DFT results

Ba₃(CN₂)₂Te (#164) by HSE06 under pressure (with r2SCAN's cells and pressures) → HSE06 band gap volume deformation potential 1.63 eV, dE_g/d ln V of the lowest direct gap (HSE06) 1.63 eV
Bi₂MnO₃F₃ (#7) by r2SCAN+rVV10 → enthalpy of formation -2.16 eV/atom
BaNi₂(AsO₄)₂ (#148) by r2SCAN+U → largest atomic magnetic moment 1.71 μB, saturation magnetic polarisation Js 0.00 T, energetic preference for ferromagnetism over the lowest-lying alternative ordering -4 meV per magnetic atom; vs experimental value: ordered moment 2 μB (for Ni, 4.2 K, neutron diffraction)
Li5AuO4 (C2/m) by r2SCANh → enthalpy of formation -1.66 eV/atom
aluminum thiophosphate (#112) by r2SCAN+rVV10 → net spin moment 0.00 Bohr magnetons per atom
RaSrSF₂ (#129) by HSE06 hybrid DFT → calculated smallest direct gap 3.82 eV
Ni₃S₂Br₂ (#186) by r2SCAN+rVV10 → enthalpy of formation -0.56 eV/atom
barium hexafluororhodate(IV) (#166) by r2SCAN meta-GGA → enthalpy of formation -2.75 eV/atom
MnSi2P4 (Cm) by DFT (PBE) → enthalpy of formation -0.23 eV/atom
RbSiBO₄ (#159) by DFT (PBE) → atomic volume 12.7 Å³ per atom
potassium lithium sulfate (#82) by HSE06 hybrid DFT → enthalpy of formation -1.97 eV/atom
La2BiH3 (P-3m1) by r2SCAN meta-GGA → incompressibility 61 GPa